First-principles data

Ba2Hf2O5S (space group Pmmm) (pressure: 12 GPa) was studied in PET-OMat-S (machine-learned potential), where its volume per atom equals 15.4 Å³ per atom.
NiHgAl4 (space group R-3m) was studied in DFT-LDA, where its density of states within about 0.2 eV of the Fermi energy equals 0.316 states/eV per atom.
Within DFT (PBE), Zn2HfGeO6 (space group R3) is found to have a bulk modulus B_0 of 186 GPa.
Pt2PdTiSi4 (space group Pm) was studied in DFT (PBE), where its crystallographic density D_x equals 8.849 g cm⁻³, its average nearest-neighbour interatomic distance equals 2.471 Å, its a equals 5.594 Å, its unit-cell parameter b equals 3.525 Å, its c-axis lattice parameter equals 6.250 Å and its lattice parameter β (conventional cell) equals 90.25 °.
Within DFT (PBEsol), calcite-type gallium borate (space group R-3c) (biaxially strained by +1% in the (10-10) plane) (remark: doubtful) is found to have a direction-averaged hole mass m_h (harmonic mean) of 1.381 m₀.
Ru2IrCo (space group P3m1) was studied in MACE-MPA-0 (machine-learned potential), where its Voigt–Reuss–Hill shear modulus equals 168.9 GPa, its Young's modulus E in the Hill approximation equals 428.8 GPa, its elastic stiffness c11 equals 603.5 GPa, its elastic stiffness c12 equals 206.0 GPa, its elastic stiffness c13 equals 170.7 GPa and its elastic stiffness c33 equals 504.5 GPa.
Within DFT (PBE), MgCoAu (space group Amm2) (at 10 GPa) is found to have a volume per atom of 14.5 Å³ per atom.
Re2Cr (space group P-3m1) (+1.2% biaxial strain in the (10-10) plane) was studied in PET-MAD-S 1.6 (machine-learned potential), where its total energy per atom referenced to zero strain equals 5.723 meV per atom and its mean in-plane normal stress in the tension-positive convention equals 5.343 GPa.
Within DFT (PBEsol), a 2D form of PtS2 (platinum disulfide) is found to have a valence band maximum below the vacuum level of 6.37 eV.
Within PET-MAD-S 1.6 (machine-learned potential), WMo3N4 (space group P6_3mc) is found to have a volume per atom of 10.1 Å³ per atom.
Ba2BiTaO6 (space group Pmm2) (biaxially strained by +3% in the (001) plane) was studied in DFT (PBE), where its a equals 4.201 Å, its unit-cell parameter b equals 8.282 Å, its c-axis lattice parameter equals 5.285 Å, its crystallographic density D_x equals 6.868 g cm⁻³, its average nearest-neighbour interatomic distance equals 2.141 Å and its shortest Bi–neighbor distance in the first coordination shell equals 2.174 Å.
Within rigid-ion Morse (force field), monoclinic zirconia (space group P2_1/c) (uniaxial [010] strain of -1.5%) is found to have a volume per atom of 11.9 Å³ per atom. In the lab, unstrained ZrO2 (P21/c) shows a volume of 11.88 Å³/atom (diffraction).
Ge7Si (space group Amm2) (applied [001]–[100] shear of +2.25%) was studied in DFT (PBE), where its average nearest-neighbour interatomic distance equals 2.461 Å, its shortest Si–neighbor distance in the first coordination shell equals 2.447 Å and its longest Si–X distance (X = first-shell neighbor) equals 2.474 Å.
Within DFT (PBEsol), CoNi2Fe3 (space group P3m1) is found to have an a of 3.941 Å, a c-axis lattice parameter of 4.844 Å, a crystallographic density D_x of 8.762 g cm⁻³ and an average nearest-neighbour interatomic distance of 2.393 Å.
Within PET-MAD-S 1.6 (machine-learned potential), Sc2Sb2SeTe5 (space group Pm) is found to have a volume per atom of 31.0 Å³ per atom.
MgPbO2 (space group P4mm) was studied in rev-vdW-DF2, where its electron effective mass equals 0.39 m₀.
Within DFT (PBE), a 2D form of HfZrS4 (uniaxially strained by +2.4% along a shortest lattice vector) is found to have a total energy per atom referenced to zero strain of 4.975 meV per atom and a uniaxial stress (tension positive) of 1.684 N/m.
Within DFT (PBEsol), SnGe2N4 (space group Imma) is found to have a direction-averaged hole mass m_h (harmonic mean) of 0.677 m₀, a Voigt–Reuss–Hill shear modulus of 138.3 GPa, a Young's modulus E in the Hill approximation of 338.9 GPa, a Poisson's ratio ν_H in the Hill approximation of 0.226 and an empirically predicted hardness H_V of 20.88 GPa.
Within DFT (PBE), SrGaAlTe4 (space group I222) is found to have a heat of formation of -0.78 eV per atom.
LiGaS2 (lithium thiogallate) (space group Cm) was studied in GLLB-SC, where its calculated band-gap energy equals 1.98 eV. Experiment gives LiGaS2 (Pna21) an optical gap of 4.02 eV (at 80 K, from a Tauc plot of absorption, on a single crystal).
Mg6As2BiSb (space group Ama2) was studied in r2SCAN meta-GGA, where its electron effective mass equals 0.14 m₀.
Within DFT (PBEsol), Ca6SnO8 (space group Fm-3m) is found to have a heat of formation of -2.84 eV per atom.
Within PBE+D3(BJ), WMoS2Se2 (space group P3m1) (biaxially strained by -1.5% in the (0001) plane) is found to have a total energy per atom referenced to zero strain of 6.933 meV per atom and a mean in-plane normal stress in the tension-positive convention of -4.109 GPa.
RuNiGe2 (space group P21) (-1.5% biaxial strain in the (010) plane) was studied in DFT (PBE), where its calculated band-gap energy equals 0.00 eV.
WMoN2 (space group P-3m1) (uniaxial ε_[0001] = +1%, ε_⊥ = 0) was studied in rSCAN, where its density of states within about 0.2 eV of the Fermi energy equals 0.432 states/eV per atom and its avg. Fermi velocity v_F equals 7.494 10⁵ m/s.
Within DFT (PBE), Pb4S3Se (space group R-3m) (applied [1-100]–[0001] shear of +1.5%) is found to have an average nearest-neighbour interatomic distance of 3.009 Å, a shortest S–neighbor distance in the first coordination shell of 2.998 Å and a longest S–X distance (X = first-shell neighbor) of 3.033 Å.
Within MACE-MPA-0 (machine-learned potential), YLuScAlO6 (space group R3) is found to have a bulk modulus B_0 of 168 GPa.
hexagonal close-packed lithium was studied in DFT (PBE), where its density of states within about 0.2 eV of the Fermi energy equals 0.490 states/eV per atom and its avg. Fermi velocity v_F equals 7.863 10⁵ m/s.
Within HSE06 hybrid DFT, a 2D form of BN (boron nitride) (biaxial strain ε_∥ = +3%) is found to have a calculated band-gap energy of 5.71 eV.
CdI2-type magnesium iodide (biaxially strained by -1.2% in the (0001) plane) was studied in vdW-DF2, where its electron effective mass equals 0.52 m₀.
A 2D form of BiInSe2Te was studied in LAK, where its valence band maximum below the vacuum level equals 6.17 eV.
NiCu2Zn (space group P4/mmm) was studied in DFT (PBE), where its basal-plane ρλ equals 9.913 10⁻¹⁶ Ω m² and its (ρλ)_c equals 19.25 10⁻¹⁶ Ω m².